Calculated properties

According to GW (G0W0@r2SCAN), chalcopyrite MgSiAs2 (space group I-42d) has a calculated lowest direct bandgap of 1.885 eV and a median of the energy distribution of optical transitions of 4.930 eV. Measurements on MgSiAs2 (I-42d) find a band gap of 1.83 eV.
At the MACE-MPA-0 (machine-learned potential) level, AlAsO4 (space group P1) shows a K_0 of 19 GPa. As measured, AlAsO4 (low-quartz type, P3121) has a bulk modulus of 36 GPa (single crystal, single-crystal X-ray diffraction in diamond-anvil cell).
According to PET-MAD-S 1.6 (machine-learned potential), Ba3Li3CdAu4 (space group Cm) has a G_H of 13.66 GPa, a Young's modulus (Voigt–Reuss–Hill average) of 36.40 GPa, a ν_VRH of 0.333, a polycrystalline longitudinal elastic wave velocity v_l of 2.648 km s⁻¹, a S-wave velocity of the polycrystalline material of 1.325 km s⁻¹ and a θ_D from the mean sound velocity of 149.6 K.
According to HSE06+D3, C10H10Cl2HgN6O2 (space group P-1) has a calculated VBM–CBM gap of 3.92 eV.
At the rev-vdW-DF2 level, Hf2ZrS4Se2 (space group P-3m1) shows an E_form of -1.60 eV per atom.
At the HSE06 hybrid DFT level, Ag3InGa2Se6 (space group C2/m) (remark: doubtful: it includes the strain energy of another functional's geometry) shows an E_form of -0.39 eV per atom.
At the HSE06 hybrid DFT level, Cu3AgNb4O12 (space group P1) shows a calculated VBM–CBM gap of 1.93 eV.
At the r2SCAN meta-GGA level, RbCuMgS2 (space group Cmme) shows a θ_D from the mean sound velocity of 207.4 K.
According to DFT (PBEsol), ZnGaAlSe4 (space group I-4) has a mean atomic volume of 23.5 Å^3/atom.
At the OFR2 level, SrPdAl3 (space group I4mm) shows a mean atomic volume of 20.6 Å^3/atom.
According to SCAN+rVV10, In3GaNAs3 (space group R3m) (at p = 2 GPa) has a density of states within about 0.2 eV of the Fermi energy of 0.117 states/eV per atom.
According to r2SCAN meta-GGA, RuSi (space group Pmmn) has a ρ_calc of 8.133 g cm⁻³, a mean nearest-neighbour distance of 2.399 Å, a lattice constant a of 3.083 Å, a unit-cell edge length b of 3.092 Å, a c of 5.533 Å and a ⟨d⟩ from the Ru site to its 10 NNs of 2.719 Å. In experiments on RuSi (cubic), the density is 8.246 g/cm³.
At the MACE-MPA-0 (machine-learned potential) level, LaNiAl (space group P-62m) shows a mean atomic volume of 20.2 Å^3/atom.
At the GFN1-xTB (tight binding) level, NbW2MoS8 (space group P3m1) (+2.4% [1-100] uniaxial strain, lateral dimensions fixed) (remark: doubtful: it relaxed to a cell whose proportions differ from the given one's by over 8%) shows a density of states within about 0.4 eV of the Fermi energy of 0.263 states/eV per atom, an E_strained − E_unstrained of 4.932 meV per atom and a uniaxial stress (+ tensile, − compressive) of 3.690 GPa.
At the PET-OMat-S (machine-learned potential) level, HfNb3N2 (space group P4mm) (on the lattice of HfW3N2) shows a K_0 of 305 GPa.
According to WC, GeHf5N8 (space group F-43m) has an E_form of -1.68 eV per atom.
According to PBEsol+DMFT, Ti5Mo4Al (space group P4/mmm) has a highest long-lived on-site d-electron moment in the paramagnetic (PM) phase of 0.219 Bohr magnetons, a max. instantaneous d moment of 1.800 Bohr magnetons and a mass enhancement m*/m of 1.153.
At the PBEsol+D3 level, NaInO2 (space group R-3m) (-2.4% uniaxial strain along [1-100]) shows an E_strained − E_unstrained of 4.423 meV per atom and a uniaxial stress (+ tensile, − compressive) of -4.737 GPa.
At the DFT (PBEsol) level, V3Se4 (space group P-1) (ε_[001] = +1.5%, uniaxial) shows a calculated VBM–CBM gap of 0.00 eV.
According to DFT (PBEsol), SrRh2O6 (space group P-31m) has a wavenumber of the lowest-lying optical phonon at the Brillouin zone centre (negative if imaginary) of 115.1 cm^-1.
At the RPA@PBEsol level, LiNi5 (space group R32) (spin polarisation off) (remark: doubtful: it includes the strain energy of another functional's geometry) shows an E − E(FM start) of 58.84 meV per Ni atom.
According to PET-MAD-S 1.6 (machine-learned potential), K2MgBr2Cl2 (space group I4/mmm) has a wavenumber of the lowest-lying optical phonon at the Brillouin zone centre (negative if imaginary) of 60.18 cm^-1.
At the DFT (PBEsol) level, Mg2Cd3S3Se2 (space group Imm2) (-1% uniaxial strain along [001]) shows a mean atomic volume of 25.1 Å^3/atom.
According to r2SCAN+D3(BJ), gray As (+2.4% (0001) biaxial strain, out-of-plane dimension fixed) (remark: without LO-TO splitting) has an ω_max(Γ) of 248 cm^-1. Measurements on unstrained As (R-3m) find a highest zone-centre phonon of 257 cm⁻¹ (A1g mode, crystalline As, Raman spectroscopy).